Simulation summary

Calculations on FeCoPtNi (Pmmm) (at 6 GPa) with WC yield a calculated energy gap of 0.00 eV. Calculations on Sc2InGaO6 (P-3m1) with r2SCANh yield a calculated minimum direct energy gap of 3.333 eV. With DFT-PBE, we obtain for tetragonal NiZrP2 (P4/nmm) a mean atomic volume of 14.6 Å³/atom. With DFT (r2SCAN), we obtain for cubic Fe7Co (Im-3m) (remark: doubtful: it includes the strain energy of another functional's geometry) an enthalpy of formation of -0.06 eV/atom. With Stillinger-Weber (force field), we obtain for zinc-blende CdTe (F-43m) (+3.6% uniaxial strain along [001], other dimensions held) an E(ε) − E(0) of 6.006 meV/atom and a uniaxial stress σ (positive in tension) of 1.529 GPa. Calculations on hexagonal BaCl2 (ε = -1.5% along [11-20], all other strain components zero) with SevenNet-l3i5+D3(BJ) (machine-learned potential) yield a lowest optical phonon frequency at Γ (imaginary shown as negative) of 39.78 1/cm. With PBE+SOC, we obtain for AuAg (P-6m2) (remark: doubtful: it includes the strain energy of another functional's geometry) an energy relative to the CuPt-type phase of 9.60 meV/atom. Calculations on Sr2ZrMnO6 (P4/mmm) with WC (remark: not the ground state) yield a net spin moment of 0.30 μ_B/atom. With DFT-PBE, we obtain for monoclinic MgCd4ZnTe6 (Cm) (+1% (001) biaxial strain) an electron band mass of 0.08 m_0. With DFT (r2SCAN), we obtain for orthorhombic TaAg (Cmmm) a mean atomic volume of 17.5 Å³/atom. Calculations on orthorhombic Sr2ZrSnO6 (Pmm2) with DFT-PBE yield a mean atomic volume of 14.2 Å³/atom. With GW (G0W0@PBE), we obtain for WMoSTe3 (P3m1) (remark: doubtful: the step to a band edge, which was taken from another method's bands, may not hold here) a calculated energy gap of 0.60 eV. With DFT (LDA), we obtain for tetragonal ordered Zn0.5Cd0.5PbO2 (I4mm) (remark: doubtful: it includes the strain energy of another functional's geometry) an enthalpy of formation of -1.06 eV/atom. With DFT-PBEsol, we obtain for NbNi2Zn (P4/mmm) a ρ of 9.048 g/cm³, an average nearest-neighbor distance of 2.528 Å, a lattice parameter along the a axis of 2.730 Å, a lattice parameter c of 6.786 Å and a Zn-site bond length averaged over the 14 nearest neighbours of 2.684 Å. Calculations on trigonal TaNb2Ru9 (P-3m1) (-1.6% (10-10) biaxial strain) with DFT-PBEsol yield a calculated energy gap of 0.00 eV. Calculations on orthorhombic IrAgCuIn (Pmmm) with vdW-DF-C09 yield an electronic density of states near the Fermi level (within about 0.2 eV) of 0.279 states/eV per atom and a ⟨vF⟩ of 6.756 10⁵ m/s. With DFT-PBE, we obtain for InAl2PAs2 (I-4m2) an electron band mass of 0.10 m_0. Calculations on coesite (SiO2) (C2/c) ((001) biaxial strain, ε∥ = +2.25%, ε⊥ = 0) with DFT (r2SCAN) yield a mean in-plane normal stress in the tension-positive convention of 5.765 GPa. With DFT-PBEsol, we obtain for TiN (in the TiC lattice) a C44 of 159.3 GPa, a polycrystalline Poisson's ratio ν (Hill average) of 0.204, a polycrystalline longitudinal sound velocity of 9.361 km/s, a speed of sound (shear waves, polycrystal) of 5.706 km/s and a ΘD (elastic) of 874.2 K. In the lab, unstrained TiN (B1, Fm-3m) shows a Debye temperature of 636 K (calorimetric, computed per mole of metal atoms only, low-temperature specific heat). In the lab, unstrained TiN (Fm-3m) shows a Poisson's ratio of 0.25, a longitudinal speed of sound of 9.4 km/s (Brillouin scattering) and a transverse speed of sound of 5.72 km/s (Brillouin scattering). In the lab, unstrained TiN (cubic, Fm-3m) shows a C44 of 163 GPa. Calculations on monoclinic Ni2P3O10 (P2_1/m) with PBE+U yield a lattice parameter along the a axis of 4.688 Å, a lattice parameter b of 8.409 Å, a lattice parameter c of 9.011 Å and a conventional unit cell angle β of 98.20 deg. With MACE-MPA-0 (machine-learned potential), we obtain for tetragonal VO2 (I4/m) (remark: doubtful: it relaxed to a cell whose proportions differ from the given one's by over 8%) an energy per atom referenced to the Pnma structure of -5.29 meV/atom. With DFT-PBEsol, we obtain for monoclinic In4Ga2P3Sb3 (Cm) a lattice parameter along the a axis of 14.08 Å, a lattice parameter b of 4.278 Å, a lattice parameter c of 12.16 Å, a ρ of 5.285 g/cm³, an average nearest-neighbor distance of 2.531 Å and a conventional unit cell angle β of 114.9 deg. With PET-OMat-S+D3(BJ) (machine-learned potential), we obtain for trigonal ordered Cd0.5Zn0.5Te (P3m1) an enthalpy of formation of -0.35 eV/atom. Calculations on monoclinic ordered Mg0.25Cd0.5Hg0.25Te (Pm) (applied [010]–[100] shear of +2.25%) with HSE06@PBE yield a calculated minimum direct energy gap of 1.356 eV. With DFT-PBE, we obtain for tetragonal Ta2ZrC3 (I4/mmm) an electronic density of states near the Fermi level (within about 0.2 eV) of 0.294 states/eV per atom. With DFT-PBEsol, we obtain for hexagonal Ba3P (P6_3/mcm) (remark: doubtful) an enthalpy of formation of -0.57 eV/atom. With GFN1-xTB (tight binding), we obtain for rhombohedral ordered Ga0.75Al0.25N (R-3m) (+1.5% (0001) biaxial strain) an E(ε) − E(0) of 3.349 meV/atom and a mean in-plane normal stress in the tension-positive convention of 3.216 GPa. Calculations on tetragonal TaTe4 (P4/mcc) (-2.4% (001) biaxial strain) with DFT-PBEsol yield a mean atomic volume of 27.3 Å³/atom. Experimentally, unstrained TaTe4 (P4cc) has a volume of 28.89 Å³/atom (diffraction). Calculations on a sheet of TlGaSSe with revPBE yield an in-plane ⟨Y2D⟩ of 46.10 N/m. With DFT-PBE, we obtain for monoclinic HfNi3Si3Ge (Pm) a ρ of 7.663 g/cm³, an average nearest-neighbor distance of 2.403 Å, a lattice parameter along the a axis of 4.814 Å, a lattice parameter b of 3.786 Å, a lattice parameter c of 6.134 Å and a conventional unit cell angle β of 97.46 deg. With PBE+U, we obtain for tetragonal CaAg2V2O7 (I4/mmm) an enthalpy of formation of -1.94 eV/atom. Calculations on Y2Se2Te (I-4m2) (at 2 GPa) with DFT-PBEsol yield a relative volume variation of -3.661 %.